According to DFT (PBEsol), Li2H6SeSO10 (P1) (remark: doubtful) has a volume of 9.9 Å3/atom.
According to DFT (PBE), Zr<sub>4</sub>Hf<sub>2</sub>CB<sub>5</sub> (P3m1) (uniaxially strained by -3% along [0001]) has a near-Fermi-level density of states (DOS, window half-width ≈ 0.4 eV) of 0.503 states/eV per atom.
At the r2SCAN meta-GGA level, a nanosheet of GeSb<sub>2</sub>Se<sub>2</sub>Te<sub>2</sub> (remark: doubtful) shows a conduction band minimum below the vacuum level of 5.30 eV.
According to MACE-MPA-0 (machine-learned potential), MgSnS2 (P4/mmm) has a second-order elastic constant C<sub>44</sub> of 17.06 GPa, a Poisson's ratio (Voigt–Reuss–Hill average) of 0.323, a longitudinal sound velocity v<sub>l</sub> (polycrystalline) of 4.652 km/s, a polycrystalline transverse sound velocity of 2.381 km/s and an elastic-constant Debye temperature T<sub>D</sub> of 284.0 K.
At the DFT (PBE) level, PtMnAs (F-43m) (remark: without LO-TO splitting) shows a highest phonon wavenumber at q = 0 (without LO–TO splitting) of 195 cm-1.
At the DFT (PBEsol) level, beta-quartz GeO<sub>2</sub> shows a volume of 16.4 Å3/atom. In experiments on GeO2 (P42/mnm), the volume is 9.20 Å³/atom (diffraction).
According to DFT-LDA, tetragonal SrTiO3 (I4/mcm) (-2% biaxial strain in the (001) plane) has a minimum optical phonon frequency ω<sub>min</sub> at the Γ point (imaginary modes negative) of -76.80 cm-1.
At the PET-OMat-S (machine-learned potential) level, FeRhPdNi (Pmmm) shows a formation enthalpy of -0.03 eV per atom.
At the SevenNet-l3i5 (machine-learned potential) level, CSi<sub>11</sub> (P3m1) shows a modulus of rigidity (Hill average) of 46.53 GPa, a modulus of elasticity (Hill average) of 119.8 GPa, a second-order elastic constant C<sub>11</sub> of 145.0 GPa, a second-order elastic constant C<sub>12</sub> of 57.82 GPa, a second-order elastic constant C<sub>13</sub> of 62.30 GPa and a second-order elastic constant C<sub>33</sub> of 200.3 GPa.
According to DFT (PBEsol), NiNb<sub>3</sub>Si<sub>4</sub> (Pm) has a volume of 14.4 Å3/atom.
According to PET-OMAD-S (machine-learned potential), Al2PAs (R3m) has a minimum optical phonon frequency ω<sub>min</sub> at the Γ point (imaginary modes negative) of 58.08 cm-1.
According to DFT (PBEsol), P<sub>2</sub>Se<sub>5</sub> (Fdd2) has a calculated bandgap of 0.45 eV.